Calculated properties

At the MACE-MPA-0 (machine-learned potential) level, FeCoPt2 (I-4m2) shows a lowest optical-branch frequency at the BZ center (negative for an imaginary mode) of 120.1 cm⁻¹.
At the MACE-MPA-0 (machine-learned potential) level, Ga<sub>3</sub>Al<sub>4</sub>P<sub>7</sub> (R3m, No. 160) (R3m order with 14% unlike pairs) shows a volume per atom of 20.8 Å3/atom.
According to DFT-LDA, Hf2Zr2Ti3N7 (R3m) has a DOS within ~0.4 eV of E<sub>F</sub> of 0.346 states/eV per atom.
According to GGA-PBEsol, Ba<sub>2</sub>BiTaO<sub>6</sub> (Amm2, No. 38) (on the lattice of Pb2BiTaO6) has an average nearest-neighbor distance ⟨d<sub>NN</sub>⟩ of 2.149 Å and a mean distance d<sub>avg</sub> of the 3 nearest atoms from the Ba site of 2.772 Å.
According to r²SCAN, rock-salt scandium mononitride has a bulk modulus K of 213 GPa. Experiment gives it a bulk modulus of 221 GPa (powder, synchrotron XRD in a diamond anvil cell to 53.9 GPa).
According to r²SCAN, Na<sub>2</sub>LiS<sub>3</sub> (Amm2, No. 38) (+1% biaxial strain in the (001) plane) has a directional harmonic mean hole mass ⟨1/m<sub>h</sub>*⟩⁻¹ of 0.887 mₑ.
At the GGA-PBEsol level, RhCo (R-3m, No. 166) (at 1.5 GPa) shows a unit cell dimension a of 2.602 Å, a c-axis length of 12.48 Å, a ρ<sub>calc</sub> of 11.01 g cm⁻³, an average nearest-neighbor distance ⟨d<sub>NN</sub>⟩ of 2.566 Å, a smallest first-neighbour distance of rhodium of 2.566 Å and a distance from rhodium to the furthest atom in its first coordination sphere of 2.602 Å.
At the RPBE level, K2SnCl6 (Fm-3m) (at 1 GPa) shows an effective mass of electrons of 0.44 mₑ.
At the GGA-PBE level, a 2D sheet of Bi<sub>2</sub>SeTe<sub>2</sub> shows a calculated band-gap energy of 0.87 eV.
At the MACE-MPA-0 (machine-learned potential) level, Ga4Al3As7 (Cm) (+2.4% biaxial strain in the (100) plane) shows a volume per atom of 24.3 Å3/atom.
At the PBE+D3(BJ) level, W<sub>2</sub>O<sub>3</sub>Se<sub>3</sub> (Cmm2, No. 35) (remark: doubtful) shows a smallest first-neighbour distance of oxygen of 1.711 Å.
At the PET-OMat-S (machine-learned potential) level, Cr2O3 (R-3c) shows a volume per atom of 10.3 Å3/atom. In the lab, it shows a volume of 9.65 Å³/atom (diffraction).